According to optPBE-vdW, CuNb<sub>2</sub>S<sub>5</sub>O (P1) has a V/N of 21.5 Å^3/atom.
At the MACE-MPA-0+D3(BJ) (machine-learned potential) level, CdAlAsO (Pca2<sub>1</sub>) shows a V/N of 18.8 Å^3/atom.
According to DFT-r2SCAN, scandium hafnium indium carbide (Sc<sub>2</sub>HfInC) (P4/mmm) has a V/N of 18.5 Å^3/atom.
At the DFT-HSE06 level, VRu2Hg (Fm-3m) (at 10 GPa) shows a V/N of 14.2 Å^3/atom.
According to r2SCAN+rVV10, PbSi<sub>7</sub>C<sub>8</sub> (P-4m2) has a V/N of 11.1 Å^3/atom.
At the MACE-MPA-0 (machine-learned potential) level, intermetallic NbAuAl (P6<sub>3</sub>/mmc) shows a V/N of 16.8 Å^3/atom.
At the DFT-r2SCAN level, Ti<sub>2</sub>Pt<sub>2</sub>NiCuAl<sub>2</sub> (P-4m2) (at 2.5 GPa) shows a V/N of 13.9 Å^3/atom.
At the MACE-MPA-0 (machine-learned potential) level, zirconium cobalt boride (ZrCo<sub>3</sub>B) (Pm-3m) shows a V/N of 11.7 Å^3/atom.
At the BLYP level, intermetallic SrMgPd<sub>2</sub> (R-3m) shows a V/N of 24.7 Å^3/atom.
At the DFT-r2SCAN level, Hf<sub>4</sub>CB<sub>3</sub> (P4/mmm) shows a V/N of 13.6 Å^3/atom.
According to MACE-MPA-0 (machine-learned potential), intermetallic TiVMoPt (F-43m) has a V/N of 14.9 Å^3/atom.
At the DFT-PBEsol level, indium phosphide (InP) (I4/m) (at 1 GPa) shows a V/N of 20.8 Å^3/atom. Experiment gives InP (F-43m) at ambient pressure a volume of 25.03 Å³/atom (diffraction).
At the r2SCAN+rVV10 level, intermetallic VWIrNi (Pmmm) shows a V/N of 13.2 Å^3/atom.
At the GFN1-xTB (tight binding) level, gallium aluminum arsenide (GaAl<sub>4</sub>As<sub>5</sub>) (I-4m2) shows a V/N of 22.1 Å^3/atom.
At the PET-MAD-S 1.6 (machine-learned potential) level, BiSAt (P21/m) (remark: doubtful: it relaxed to a cell whose proportions differ from the given one's by over 8%) shows a V/N of 37.4 Å^3/atom.
At the r2SCAN+SOC level, Ca2PtGaN (P4/mmm) shows a V/N of 19.2 Å^3/atom.
At the DFT-r2SCAN level, IrPdZnGa (F-43m) shows a V/N of 13.9 Å^3/atom.
At the DFT-r2SCAN level, potassium rubidium beryllium antimonide (K<sub>3</sub>RbBeSb<sub>2</sub>) (R3m) shows a V/N of 41.7 Å^3/atom.
At the DFT-PBEsol level, ScAuSe2 (R3m) shows a V/N of 22.8 Å^3/atom.
According to PET-MAD-S 1.6+D3(BJ) (machine-learned potential), gold indium sulfide (AuInS<sub>2</sub>) (R-3m) (+1% uniaxial strain along [0001]) has a V/N of 23.4 Å^3/atom.
At the SevenNet-l3i5 (machine-learned potential) level, magnesium mercury selenide (Mg<sub>3</sub>HgSe<sub>4</sub>) (Cmmm) shows a V/N of 22.1 Å^3/atom.
At the TM level, Ta<sub>4</sub>CO<sub>3</sub> (Pm-3m) shows a V/N of 11.1 Å^3/atom.
According to PET-MAD-S 1.6 (machine-learned potential), KAgCdSeS (P-1) has a V/N of 27.9 Å^3/atom.
At the DFT-HSE06 level, tin lead silicide (Sn<sub>8</sub>PbSi) (I-4) shows a V/N of 33.9 Å^3/atom.